Calculations on In2GaAlAs4 [P-4m2, #115] with HISS+SOC yield a calculated widest band gap in the vicinity of the Fermi level of 1.394 eV and a calculated E_gap (HOMO-LUMO) of 1.394 eV. Calculations on Cs3MnF7 [P4/mbm, #127] with r²SCAN+rVV10 yield a calculated widest band gap in the vicinity of the Fermi level of 2.756 eV and a calculated E_gap (HOMO-LUMO) of 2.756 eV. With DD-RSH-CAM, we obtain for calcium tin oxide [R-3, #148] a calculated widest band gap in the vicinity of the Fermi level of 6.412 eV and a calculated E_gap (HOMO-LUMO) of 6.412 eV. Experiment gives it a band gap of 4.4 eV (powder, optical absorption). With hybrid DFT (HSE06), we obtain for Se_As in Cs2NiAs2 [C2/c, #15] (1 of 12 replaced) a calculated widest band gap in the vicinity of the Fermi level of 1.035 eV, a calculated E_gap (HOMO-LUMO) of 1.035 eV, a net μ_spin per cell of 1 Bohr magnetons and a maximum local spin moment of 0.300 Bohr magnetons. With DSH, we obtain for a neutral Te vacancy (site 1 of 3) in Mg2Cd2SeTe3 [C2] (32-atom cell) a calculated widest band gap in the vicinity of the Fermi level of 2.496 eV and a calculated E_gap (HOMO-LUMO) of 2.496 eV. With DFT (r2SCAN), we obtain for Te substituting for Se (site 2 of 2) in Ag2CdSnSSe3 [Cm] (1 in 12) a calculated widest band gap in the vicinity of the Fermi level of 0.225 eV and a calculated E_gap (HOMO-LUMO) of 0.182 eV. Calculations on scheelite lutetium orthovanadate with r²SCAN+SOC yield a calculated widest band gap in the vicinity of the Fermi level of 2.922 eV and a calculated E_gap (HOMO-LUMO) of 2.922 eV. Experiment gives LuVO4 (I41/amd) a band gap of 3.79 eV (normal-incidence reflectance maximum). With HSE06+D3(BJ), we obtain for GeBiTe3 [P-31m, #162] a calculated widest band gap in the vicinity of the Fermi level of 0.946 eV and a calculated E_gap (HOMO-LUMO) of 0.946 eV. Calculations on Mg3Y2Si3N8 [Pm, #6] with PBE0 yield a calculated widest band gap in the vicinity of the Fermi level of 3.073 eV and a calculated E_gap (HOMO-LUMO) of 3.073 eV. Calculations on Tl5F3Br2 [C2/m, #12] with DSH yield a calculated widest band gap in the vicinity of the Fermi level of 3.577 eV and a calculated E_gap (HOMO-LUMO) of 3.577 eV. With hybrid DFT (HSE06), we obtain for neutral V_P (site 2 of 6) in In4GaAlP6 [P3m1, #156] (supercell size: 48 atoms) a calculated widest band gap in the vicinity of the Fermi level of 0.326 eV and a calculated E_gap (HOMO-LUMO) of 0.000 eV. With WC, we obtain for Si2CN4 [Pc, #7] a calculated widest band gap in the vicinity of the Fermi level of 4.248 eV and a calculated E_gap (HOMO-LUMO) of 4.248 eV. With DFT (r2SCAN), we obtain for P_Te in Mg2Cd2S3Te [P3m1, #156] (1 of 4 replaced) (remark: doubtful: the moment doesn't fit the electron count, so bands are partly filled on this k-mesh) a calculated widest band gap in the vicinity of the Fermi level of 0.710 eV and a calculated E_gap (HOMO-LUMO) of 0.000 eV. With GW (G₀W₀@r²SCAN), we obtain for S substituting for O (site 1 of 3) in SrNb2O6 [C2/m] (1 in 18) a calculated widest band gap in the vicinity of the Fermi level of 4.737 eV and a calculated E_gap (HOMO-LUMO) of 4.737 eV. Experimentally, undoped SrNb2O6 (P21/c) has a band gap of 4.18 eV (powder, UV-vis diffuse reflectance absorption edge). With GW (G₀W₀@r²SCAN), we obtain for Ru_Al in β-aluminium titanate (1 of 12 replaced) a calculated widest band gap in the vicinity of the Fermi level of 2.149 eV and a calculated E_gap (HOMO-LUMO) of 2.149 eV. With SCAN0, we obtain for neutral Sb_As (site 5 of 6) in Ga7As6Sb [Cm, #8] (supercell size: 42 atoms) a calculated widest band gap in the vicinity of the Fermi level of 1.239 eV and a calculated E_gap (HOMO-LUMO) of 1.239 eV. Calculations on neutral As_Al (site 2 of 3) in Ga5Al3P5As3 [Pm, #6] (supercell size: 32 atoms) with DFT (LDA) yield a calculated widest band gap in the vicinity of the Fermi level of 0.208 eV and a calculated E_gap (HOMO-LUMO) of 0.000 eV. With hybrid DFT (HSE06), we obtain for Cs2CuAuCl6 [I4/mmm, #139] a calculated widest band gap in the vicinity of the Fermi level of 2.528 eV and a calculated E_gap (HOMO-LUMO) of 1.589 eV. With B3LYP, we obtain for Ba8Sr4O11N [C2, #5] (remark: doubtful) a calculated widest band gap in the vicinity of the Fermi level of 2.558 eV. With hybrid DFT (HSE06), we obtain for In3AlP2Sb2 [Pm] a calculated widest band gap in the vicinity of the Fermi level of 0.601 eV and a calculated E_gap (HOMO-LUMO) of 0.601 eV. Calculations on neutral O_i in Ba2MgAl2As4 [C2/m, #12] (supercell size: 36 atoms) with revM11 yield a calculated widest band gap in the vicinity of the Fermi level of 5.601 eV and a calculated E_gap (HOMO-LUMO) of 5.601 eV. Calculations on neutral V_Al (site 3 of 5) in ordered In0.125Al0.875N [Cm, #8] (supercell size: 32 atoms) with revPBE0 (remark: doubtful: the moment doesn't fit the electron count, so bands are partly filled on this k-mesh) yield a calculated widest band gap in the vicinity of the Fermi level of 1.692 eV, a calculated E_gap (HOMO-LUMO) of 0.000 eV, a net μ_spin per cell of 1.5 Bohr magnetons and a maximum local spin moment of 0.543 Bohr magnetons. With DFT (r2SCAN), we obtain for Ga_Ge (site 5 of 5) in germanium carbide [P3m1, #156] (1 of 15 replaced) a calculated widest band gap in the vicinity of the Fermi level of 2.030 eV and a calculated E_gap (HOMO-LUMO) of 0.000 eV. With hybrid DFT (HSE06), we obtain for Pb2CdS3 [P-3m1, #164] a calculated widest band gap in the vicinity of the Fermi level of 1.383 eV and a calculated E_gap (HOMO-LUMO) of 1.383 eV.